Calculations on tetragonal Pt6InAs [No. 123] with PBE yield a volume of 16 A^3/atom. Calculations on kieserite-type H2CoSeO5 with PET-OMat-S (machine-learned potential) yield a volume of 11 A^3/atom. Calculations on tetragonal zirconium dioxide (ZrO2) [No. 137] with PET-OMat-S (machine-learned potential) yield a volume of 12 A^3/atom. Experiment gives it a volume of 11.13 Å³/atom (diffraction). With PBE, we obtain for Cu7Zn [P2/m] (+0.8% biaxial strain in the (001) plane) a volume of 12 A^3/atom. Calculations on antiperovskite Co3ZnC with PBE yield a volume of 10 A^3/atom. With MACE-MPA-0 (machine-learned potential), we obtain for BiTaO4 [Cmmm] a volume of 15 A^3/atom. When BiTaO4 (Pnna) is measured, the volume is 13.72 Å³/atom (diffraction). Calculations on mcconnellite (cuprous chromite) with WC (remark: not the ground state) yield a volume of 11 A^3/atom. In the lab, it shows a volume of 10.91 Å³/atom (diffraction). With PBE+U, we obtain for orthorhombic CsFeRhF6 [No. 74] a volume of 17 A^3/atom. Calculations on trigonal HfZr2S3Se3 [No. 156] (uniaxial strain ε = -1.5% along [11-20]) with PET-MAD-S 1.6+D3(BJ) (machine-learned potential) yield a volume of 24 A^3/atom. With PBE, we obtain for B2 cobalt aluminide [No. 221] a volume of 12 A^3/atom. Calculations on Sb2GaP3 [P-6m2] with r2SCAN+rVV10 yield a volume of 25 A^3/atom. With LDA, we obtain for rhombohedral ordered PbS0.5Se0.5 [No. 166] a volume of 26 A^3/atom. Calculations on ZrW2 [Fd-3m] (+2.4% uniaxial strain along [111]) with EAM (force field) yield a volume of 19 A^3/atom. Experiment gives unstrained ZrW2 (Fd-3m) a volume of 18.36 Å³/atom (diffraction). With r2SCAN, we obtain for hexagonal Zr4Al3C6 [No. 194] (uniaxial strain ε = +1.5% along [0001]) a volume of 12 A^3/atom. Calculations on B2 ruthenium monosilicide with r2SCAN yield a volume of 12 A^3/atom. Calculations on Sn3Ge5 [Pm] with MS2 yield a volume of 27 A^3/atom. With MACE-MPA-0 (machine-learned potential), we obtain for trigonal IrCo2Ni [No. 156] a volume of 12 A^3/atom. With Tersoff (force field), we obtain for Si3C5 [P-43m] (-0.75% biaxial strain in the (001) plane) a volume of 9 A^3/atom. Calculations on β-Fe2PO5 [I41/amd] (+1% biaxial strain in the (001) plane) with PBEsol yield a volume of 11 A^3/atom. As measured, unstrained Fe2PO5 (I41/amd) has a volume of 11.13 Å³/atom (17 K, diffraction). With r2SCAN, we obtain for TiSi2GeO8 [P-1] (at 8 GPa) a volume of 9 A^3/atom. Calculations on CSi7 [Pm] with PET-MAD-S 1.6 (machine-learned potential) yield a volume of 17 A^3/atom. Calculations on tetragonal La2CdS4 [No. 122] with PET-MAD-S 1.6 (machine-learned potential) yield a volume of 24 A^3/atom. Calculations on rhombohedral bismuth(III) selenide with PBE+D3 yield a volume of 29 A^3/atom. Measurements on Bi2Se3 (R-3m) find a volume of 28.38 Å³/atom (diffraction). With PET-OMAD-S (machine-learned potential), we obtain for orthorhombic ordered W0.5Mo0.5 [No. 65] a volume of 16 A^3/atom.